crystal, space group, case, functional, remark, calculated Eg [eV], lab value
(100)-oriented Na₂Fe₂OSe₂ surface, "I4/mmm, no. 139", 8.0 Å thick film, HSE, doubtful, 1.14, -
PdNiIn₃, "P-3m1, no. 164", -, HISS, -, 0.00, -
(100)-oriented Au₂In surface, "Cmc2₁, no. 36", 4.4 Å thick film, HSE, -, 0.00, -
(100)-oriented gamma-tellurium(IV) oxide surface, "P2₁2₁2₁, no. 19", 8.6 Å thick film, HISS, -, 4.32, "bulk TeO2 (α, P41212): optical gap 3.75 eV"
gallium orthovanadate (GaVO₄), "C2/m, no. 12", "(001) slab, 6.2 Å thick film", HSE, -, 3.89, -
(0001)-oriented Pd₃Cu surface, "P6₃/mmc, no. 194", 8.9 Å thick film, BEEF-vdW, -, 0.00, -
BaCdOS, -, "(11-20) film, about 8 Å thick (on the ordered crystal's own axes), with Sr for the outermost Ba", HISS+SOC, -, 3.74, -
ZrTa₅Mo₆, "Immm, no. 71", -, HSE03, -, 0.00, -
HfSnTaSe₆, "R3, no. 146", -, revTPSS, -, 0.00, -
Ni2AgSn4, R-3m, "(0001) surface, 8.8 Å film", HSE, -, 0.00, -
(11-20)-oriented NbCu₂ surface, "P6/mmm, no. 191", 10.6 Å thick film, r2SCAN+D3(BJ)-ATM, -, 0.00, -
Hf₂Pt₂GaBi, "I-42d, no. 122", -, HSE, -, 1.12, -
(110)-oriented ordered Rb₀.₅K₀.₅Cl surface, "Fm-3m, no. 225", 5.4 Å thick film, HSE, -, 5.36, -
(001)-oriented SrCa₂Te₃ surface, "Immm, no. 71", 13.6 Å thick film, HSE, -, 2.13, -
Zn2Hg2STe3, Cm, -, HSE, -, 0.20, -
ZrP₂O₆F₂, "P-3m1, no. 164", "sheet, layer count 1", OFR2, -, 4.35, -
(100)-oriented ZrMoN surface, "P4/nmm, no. 129", 4.8 Å thick film, DFT-LDA, -, 0.00, -
KCdSbCl₆, "P312, no. 149", -, N12, -, 3.55, -
(100)-oriented SrCuRhSb₂ surface, "P4/nmm, no. 129", 9.1 Å thick film, PBEsol+DMFT, -, 0.00, -
CdHg₂Se₃, "Cc, no. 9", -, r²SCAN, -, 0.00, -
(10-10)-oriented In₂AlPAs₂ surface, "P-3m1, no. 164", 6.7 Å thick film, GGA-PBEsol, -, 0.00, -
(100)-oriented V₂CoNi₂Si₄ surface, "I4mm, no. 107", 3.8 Å thick film, r²SCAN, -, 0.00, -
indium monobismuthide (InBi), "P4/nmm, no. 129", "(101) slab, 10.4 Å thick film", HSE, -, 0.00, -
(110)-oriented TiIrCoAl surface, "P4mm, no. 99", 4.3 Å thick film, PBEsol+DMFT, -, 0.00, -
(110)-oriented inverse Heusler Mn₂CoGa surface, "F-43m, no. 216", 8.0 Å thick film, HISS, -, 0.00, "bulk Mn2CoGa (F-43m): band gap 0 eV (metallic, no gap)"
(10-10)-oriented Pt₃B₂ surface, "R-3c, no. 167", 6.8 Å thick film, HSE, -, 0.00, -
iron monogermanide (FeGe), "Pm-3m, no. 221", -, PBEsol+DMFT, -, 0.00, "FeGe (hexagonal kagome (CoSn type), P6/mmm): band gap 0 eV (metallic, no gap)"
(010)-oriented YScN₂ surface, "C2/m, no. 12", 5.0 Å thick film, GGA-PBEsol, -, 0.00, -
Zr₃Pt₃Al₂Ga, "Amm2, no. 38", -, GGA-PBEsol, -, 0.00, -
uranium difluoride dioxide (UO₂F₂), "R-3m, no. 166", "sheet, layer count 1", HISS+SOC, -, 6.05, -
Y4Ir2Pd, R-3m, "(10-11) surface, 8.2 Å film", HSE, -, 0.00, -
Nb₄Rh₄AsP₃, "Pm, no. 6", -, GGA-PBEsol, -, 0.00, -